Calculated properties

[PET-OMat-S (machine-learned potential)] GaAlP2 (R3m), neutral Al-on-Ga antisite, 28-atom cell, from the pure elements: formation energy = -0.41 eV
[GGA-PBE] Na3CuO2 (R-3c), Zn substituting for Cu, 1 in 4: substitution energy = 0.77 eV
[PET-OMat-S (machine-learned potential)] Mn3Fe4 (R-3m, no. 166): shear modulus (Hill average) = 77.32 GPa, Young's modulus (Hill average) = 205.5 GPa, elastic constant C11 = 334.5 GPa, elastic constant C12 = 145.1 GPa, elastic constant C13 = 118.7 GPa, elastic constant C33 = 365.7 GPa
[PBE+D3] tetradymite-type Sb2SeTe2 (R-3m), sheet, 1 layer: ionization potential = 4.88 eV
[vdW-DF] SnSSe (Cm), sheet, 1 layer (remark: doubtful): electron affinity = 5.16 eV
[DFT-LDA] chromium thiobromide, 2D form: theoretical band gap = 0.32 eV
[SevenNet-l3i5 (machine-learned potential)] MoSi2-type Hf2Cu: volume = 18.7 Å³/atom [observed: volume 18.64 Å³/atom (diffraction)]
[GGA-PBEsol] TiGeSi (F222, no. 22), (110) surface plane, 6.3 Å thick film: surface energy = 1.86 J/m2